r²SCAN+rVV10 predicts that ScTiTe in #62 has an E_f of -0.82 eV atom⁻¹.
r²SCAN gives Cs2Sn2Te3 in #199 an E_f of -0.69 eV atom⁻¹.
r²SCAN+U gives TiWO5 in #8 an E_f of -2.57 eV atom⁻¹.
r²SCAN+rVV10 predicts that InF3 in #167 has an E_f of -2.84 eV atom⁻¹. In the lab, it shows a formation enthalpy of -1189.9 kJ/mol, or -3.0831 eV/atom (298 K).
r²SCAN gives LiCuO in #139 an E_f of -1.30 eV atom⁻¹. Experiment gives it a formation enthalpy of -391.1 kJ/mol (powder, 298 K, HCl solution calorimetry at room temperature).
r²SCAN gives Na4GaAlTa2O10 in #9 an E_f of -2.64 eV atom⁻¹.
r²SCAN predicts that Be2WSiN4 in R3m has an E_f of -1.03 eV atom⁻¹.
r²SCAN gives MgHgSi2As4 in I-4 an E_f of -0.24 eV atom⁻¹.
r²SCAN gives SrPd2Au4 in #139 an E_f of -0.46 eV atom⁻¹.
r²SCAN+rVV10 predicts that CaGd2ThAs4 in P2/m has an E_f of -1.66 eV atom⁻¹.
PBEsol gives RhPdP in #216 an E_f of -0.64 eV atom⁻¹.
r²SCAN gives Ba2MoO5 in #19 an E_f of -2.82 eV atom⁻¹.
r²SCAN+rVV10 gives Sr4Bi3 in #220 an E_f of -1.10 eV atom⁻¹.
r²SCAN+rVV10 gives Sn2Sb in #141 an E_f of 0.06 eV atom⁻¹.
r²SCANh gives NdPaO4 in #141 an E_f of -3.98 eV atom⁻¹.
r²SCAN predicts that Ca4In2O in #141 has an E_f of -1.27 eV atom⁻¹.